Calculated properties

Calculations on ST12 germanium with DFT-r2SCAN yield a V/N of 20.9 Å^3/atom. Measurements on Ge (P43212) find a volume of 20.45 Å³/atom (diffraction). With DFT-r2SCAN, we obtain for YNi₄Sb₂ in P4₂/mnm a unit-cell parameter a of 7.495 angstrom and a lattice constant c of 4.009 angstrom. Calculations on Cd5SSe4 in C2/m with DFT-r2SCAN yield a density ρ of 6.712 g/cm^3, an average nearest-neighbour interatomic distance of 2.783 angstrom, a unit-cell parameter a of 13.25 angstrom, a cell length b of 3.992 angstrom, a lattice constant c of 9.785 angstrom and a conventional unit cell angle β of 119.5 deg. With DFT-HSE06, we obtain for Mo4AlSi3Ge4 in Imm2 (remark: doubtful: it includes the strain energy of another functional's geometry) an energy relative to the composition-weighted average of MoAlGe and MoSiGe in their I4mm forms of -16.33 meV atom⁻¹. Calculations on Sr₂Ir₂GaSi in P4mm with r²SCAN+D3(BJ) yield a DOS near EF (about ±0.4 eV) of 0.435 states/eV per atom. With sX-LDA, we obtain for the AgCuAl₂S₄ (100) surface in I4̄2m (13.3 Å film) an electron affinity of 5.27 eV. Calculations on Ba₄Sr₄CuAg₃Sb₄ in P4̄3m with r²SCAN+rVV10 yield a harmonic average of the effective mass of holes over crystal directions of 0.140 m_0. With DFT-PBEsol, we obtain for Ta3TiC2Sn2 in P3m1 a formation energy of -0.55 eV per atom. With DFT-HSE06, we obtain for a V_Mg× center (site 2 of 2) in Mg₄Ta₃TiN₈ in R3̄m (32-atom cell, from the pure elements) (remark: doubtful: it includes the strain energy of another functional's geometry) a formation energy E_f of 1.99 eV. Calculations on Co₆NiAgCu₄ in Cm with DFT-PBEsol yield a DOS near EF (about ±0.4 eV) of 1.015 states/eV per atom, a spin polarisation near the Fermi level of -67.35 %, a VRH shear modulus G of 76.65 GPa, a Young's modulus (Voigt–Reuss–Hill average) of 202.8 GPa, a highest Γ-point phonon frequency of the simulation cell of 294.8 cm^-1 and a largest single-site spin moment (m_max) of 1.685 μ_B. Calculations on a sheet of CrOCl in Pmmn (2 layers) with rev-vdW-DF2 yield a largest single-site spin moment (m_max) of 2.832 μ_B. Calculations on a neutral Ba vacancy (6-fold site) in Ba2SrCr2O8 in R3m (26-atom cell) with r²SCAN+rVV10 yield a DOS near EF (about ±0.4 eV) of 0.263 states/eV per atom, a spin polarisation near the Fermi level of 82.64 %, a total spin magnetic moment of the cell of 2 μ_B and a largest single-site spin moment (m_max) of 0.853 μ_B. Calculations on In₄GaAs₄N in I4/m with DFT-PBEsol yield a formation energy of 0.08 eV per atom. With PET-MAD-S 1.6 (machine-learned potential), we obtain for the Ca₂Al₃ (100) surface in Fdd2 (5.1 Å film) a surface energy of 0.87 J m-2. With DFT-r2SCAN, we obtain for a Ti_Hf center (site 1 of 3) in Hf₅C₄N in C2/m (1 in 15) a DOS near EF (about ±0.4 eV) of 0.150 states/eV per atom. With DFT-HSE06, we obtain for Zr substituting for Y (8-fold site) in Y3Pd2Ga in P4/mmm (1 in 12) a DOS near EF (about ±0.4 eV) of 0.500 states/eV per atom. Calculations on a Si_O center in ilmenite-type lithium metaniobate (1 in 24) with DD-PBE0 yield a calculated max. energy gap near EF of 2.774 eV and a calculated energy of the lowest unoccupied state relative to the highest occupied state of 2.441 eV. When undoped LiNbO3 (R3c) is measured, the optical gap is 3.78 eV. With SevenNet-l3i5 (machine-learned potential), we obtain for W₃RuIr₂ in P4/mmm a V/N of 15.1 Å^3/atom. Calculations on Cd substituting for Al in Sr2CaPt7Al2 in R-3m (25% Cd) with BEEF-vdW yield a DOS near EF (about ±0.4 eV) of 0.444 states/eV per atom. Calculations on Ca₃LaInSnGe₄ in Pm with MS2 (remark: doubtful: it includes the strain energy of another functional's geometry) yield a formation energy of -0.65 eV per atom. Calculations on a Mo_Cu center in stannite Cu₂CdSnTe₄ (1 in 8) with DFT-HSE06 yield a calculated max. energy gap near EF of 0.311 eV and a calculated energy of the lowest unoccupied state relative to the highest occupied state of 0.000 eV. Calculations on the Ta₂Ru₃Al (101) surface in P4/mmm (8.8 Å film) with DFT-PBEsol yield a DOS near EF (about ±0.2 eV) of 0.706 states/eV per atom. Calculations on Sc₄Ag₂MgCu in Amm2 with DFT-r2SCAN yield a DOS near EF (about ±0.4 eV) of 0.794 states/eV per atom. Calculations on trilithium tantalate in Pmn2₁ with DFT-r2SCAN yield a formation energy of -2.72 eV per atom. Calculations on a Cr_Ni× center in BaCrNiAs₂ in I4̄m2 (25-atom cell) with DFT-r2SCAN (remark: doubtful) yield a DOS near EF (about ±0.4 eV) of 0.421 states/eV per atom, a spin polarisation near the Fermi level of 83.99 %, a total spin magnetic moment of the cell of 16 μ_B and a largest single-site spin moment (m_max) of 3.285 μ_B. With DFT-r2SCAN, we obtain for Nb4GaC2P in P-6m2 a V/N of 14.1 Å^3/atom. Calculations on CeNiAlSi₃ in Cmcm with DFT-HSE06 (remark: doubtful: the average over energy may be far from the value at the Fermi level itself, and can even change the other way) yield a DOS near EF (about ±0.4 eV) of 0.375 states/eV per atom. With DFT-r2SCAN, we obtain for the Zr₂Pt₂Ga (010) surface in C2/c (8.4 Å film) a DOS near EF (about ±0.2 eV) of 0.785 states/eV per atom. With LAK, we obtain for Ga substituting for Si (site 2 of 2) in GeSi2N4 in P21/m (25% Ga) a total spin magnetic moment of the cell of 1 μ_B and a largest single-site spin moment (m_max) of 0.269 μ_B. Calculations on Cl substituting for O (site 3 of 3) in LiRuPb2O6 in P21/c (1 in 24) with PBEsol+DMFT yield a largest persistent d-electron local moment in the paramagnet of 0.967 μ_B and an instantaneous d-shell moment (maximum over sites) of 1.853 μ_B. Calculations on a Pb_Al center in Zn₂AlNO₂ in Cmc2₁ (1 in 6) with r²SCAN0 yield a calculated max. energy gap near EF of 1.269 eV, a calculated energy of the lowest unoccupied state relative to the highest occupied state of 1.170 eV, a total spin magnetic moment of the cell of 0.999 μ_B and a largest single-site spin moment (m_max) of 0.222 μ_B. With DFT-r2SCAN, we obtain for a Pdᵢ× center in kotulskite (palladium monotelluride) in P6₃/mmc (32-atom cell) a largest displacement magnitude among host-lattice atoms of 0.194 angstrom.